Calculated properties

crystal, symmetry, case, functional, remark, result, measured
wittichenite (BiCu3S3), -, -, r²SCAN, -, shear modulus μ 14 GPa; elastic modulus 39 GPa, -
Y2S3, R-3m, -, r2SCAN+rVV10, -, exfoliation energy per unit area 15.4 meV/Å^2, -
PbSnO4, P2/c, -, r²SCAN, -, net magnetic moment μ 0.00 Bohr magnetons per atom, -
WMnB2, Amm2, -, r²SCAN, -, formation energy from the elements -0.44 eV atom⁻¹, -
hexagonal titanium gallium germanide Ti6GaGe(0001) surface, No. 187, sites: 1, "RPA, on RPBE's structures", -, adsorption energy ΔE_ads of Cl at the random-phase approximation (RPA) level -2.91 eV; atomic chlorine adsorption energy minus OH adsorption energy within the random-phase approximation (RPA) -0.18 eV, -
cubic lanthanum rhenium oxide La4Re6O19, No. 197, -, r²SCAN, -, net magnetic moment μ 0.00 Bohr magnetons per atom, -
monteponite (CdO), -, C interstitial (C_i), a hydrogen-like model (on r2SCAN's band mass), a hydrogen-like estimate, depth ΔE of the deepest defect level from the closer of Ec and Ev 0.11 eV, -
β-Al2Te3, No. 14, Te interstitial (Te_i), the study of a defect in DD-RSH-CAM (with r2SCAN+rVV10's lattice and size correction), -, donor level below the CBM (DD-RSH-CAM) 2.28 eV; acceptor charge transition level (CTL) of the defect above EV in DD-RSH-CAM 2.10 eV; DD-RSH-CAM energy separation between the deepest defect level and the nearer of the VBM and CBM 0.76 eV, -
tetragonal Hf2 P1 Si1 Te2, No. 115, -, r2SCAN+rVV10, -, density ρ 8.35 g/cm³; atomization energy per atom 5.37 eV atom⁻¹; electronic density of states at the Fermi level N(EF) 0.208 per eV per atom, -
triclinic As2 Cu5 O10(110) surface, No. 2, -, r²SCAN, -, IP 6.38 eV, -
monoclinic gadolinium molybdenum oxide GdMo5O8(011) surface, No. 14, -, r²SCAN, -, E_surf 1.29 J m-2, -
monoclinic CdC2N2H10Cl4, No. 14, -, r2SCAN+D4, -, atomic volume 12.1 A^3/atom, "volume 12.13 Å³/atom (298 K, diffraction)"
orthorhombic As1 Bi1 Mg2 O6, No. 63, -, r2SCAN+rVV10, -, formation energy from the elements -2.13 eV atom⁻¹, -
orthorhombic titanium niobium carbide Ti3NbC4, No. 65, without spin polarization, r²SCAN, -, density ρ 5.66 g/cm³; atomization energy per atom 7.29 eV atom⁻¹; electronic density of states at the Fermi level N(EF) 0.226 per eV per atom, -
tetragonal manganese gallium sulfide MnGa2S4, No. 82, -, r²SCAN, -, atomic volume 21.9 A^3/atom, MnGa2S4 (C2/c): volume 20.77 Å³/atom (diffraction)
Nb3N, Pnma, interstitial H, r²SCAN, -, Eb of one added H atom 0.31 eV; volume occupied by a single inserted H atom 2.1 Å^3; change in total cell magnetisation on addition of one hydrogen atom 0.00 Bohr magnetons, -